We ran GGA-PBEsol on AlSiP [R3m] (remark: without LO-TO splitting) and found that its ω_max(Γ) is 491 cm⁻¹.
We ran PET-OMAD-S (machine-learned potential) on NaCl-type tin monoselenide (+2.4% uniaxial strain along [110], other dimensions held) (remark: without LO-TO splitting) and found that its ω_max(Γ) is 22 cm⁻¹.
We ran GGA-PBEsol on Sr3SiO [Imma] (remark: without LO-TO splitting) and found that its ω_max(Γ) is 350 cm⁻¹.
We ran EAM (force field) on ZrFe4Au [F-43m] (-1% biaxial strain in the (001) plane) (remark: without LO-TO splitting) and found that its ω_max(Γ) is 424 cm⁻¹.
We ran HSE12s on SrPtAl [P-62m] (remark: without LO-TO splitting) and found that its ω_max(Γ) is 312 cm⁻¹.
We ran GGA-PBEsol on Mg2Zn2S3Te [Amm2] (-1.2% uniaxial strain along [010]) (remark: without LO-TO splitting) and found that its ω_max(Γ) is 385 cm⁻¹.
When In7P4Sb3 [R3m] is calculated with r²SCAN (remark: without LO-TO splitting), the ω_max(Γ) is 315 cm⁻¹.
We ran GFN1-xTB (tight binding) on white tin (tin) (remark: without LO-TO splitting) and found that its ω_max(Γ) is 210 cm⁻¹. In experiments on it, the highest zone-centre phonon is 132.5 cm⁻¹ (β-Sn, Γ5 mode, neutron scattering).
When Ba2IrZnN [P4/mmm] (+2% uniaxial strain along [110]) is calculated with rev-vdW-DF2 (remark: without LO-TO splitting), the ω_max(Γ) is 786 cm⁻¹.
When Ti2TaNb3 [Cmmm] is calculated with GGA-PBEsol (remark: without LO-TO splitting), the ω_max(Γ) is 213 cm⁻¹.
We ran HISS on RuCo2Ga [Fm-3m] (on the lattice of FeCo2Ga) (remark: without LO-TO splitting) and found that its ω_max(Γ) is 248 cm⁻¹.
We ran GGA-PBEsol on ZnCdSSe [Cm] (at 0.5 GPa) (remark: without LO-TO splitting) and found that its ω_max(Γ) is 303 cm⁻¹.
When iridarsenite (iridium diarsenide) is calculated with GGA-PBEsol (remark: without LO-TO splitting), the ω_max(Γ) is 319 cm⁻¹.
When Sc3In2Al2N7 [R-3m] (+1% biaxial strain in the (0001) plane) is calculated with GGA-PBEsol (remark: without LO-TO splitting), the ω_max(Γ) is 675 cm⁻¹.
When FePt2Ni [P4/mmm] (-1.5% uniaxial strain along [001]) is calculated with MACE-MPA-0 (machine-learned potential) (remark: without LO-TO splitting), the ω_max(Γ) is 211 cm⁻¹.
We ran GGA-PBEsol on MnCo2Sn [Fm-3m] (-3% biaxial strain in the (001) plane) (remark: without LO-TO splitting) and found that its ω_max(Γ) is 264 cm⁻¹.
When Sc2ZrIn [P4/mmm] (+2% biaxial strain in the (001) plane, other dimensions held) is calculated with HSE (remark: without LO-TO splitting), the ω_max(Γ) is 202 cm⁻¹.
We ran r²SCAN+D3(BJ) on ZrVI6 [P-31m] (remark: not the ground state; without LO-TO splitting) and found that its ω_max(Γ) is 214 cm⁻¹.
We ran r²SCAN on GaAlN2 [R-3m] (at 9 GPa) (remark: without LO-TO splitting) and found that its ω_max(Γ) is 815 cm⁻¹.
We ran GGA-PBEsol on MnFe2Si [Fm-3m] (-0.8% biaxial strain in the (110) plane) (remark: without LO-TO splitting) and found that its ω_max(Γ) is 369 cm⁻¹.
We ran GGA-PBEsol on 2H-SiC [P63mc] (+2.4% shear strain between [11-20] and [1-100]) (remark: without LO-TO splitting) and found that its ω_max(Γ) is 829 cm⁻¹. When unstrained SiC (3-layer polytype, F-43m) is measured, the highest zone-centre phonon is 795 cm⁻¹ (Raman).
When CuAlSnSe4 [I-4] is calculated with HSE (remark: without LO-TO splitting), the ω_max(Γ) is 351 cm⁻¹.
When CaF2-type nickel disilicide (-1.5% biaxial strain in the (110) plane) is calculated with GGA-PBEsol (remark: without LO-TO splitting), the ω_max(Γ) is 353 cm⁻¹.
We ran EAM (force field) on WPd3 [I4/mmm] (-1% uniaxial strain along [110]) (remark: without LO-TO splitting) and found that its ω_max(Γ) is 194 cm⁻¹.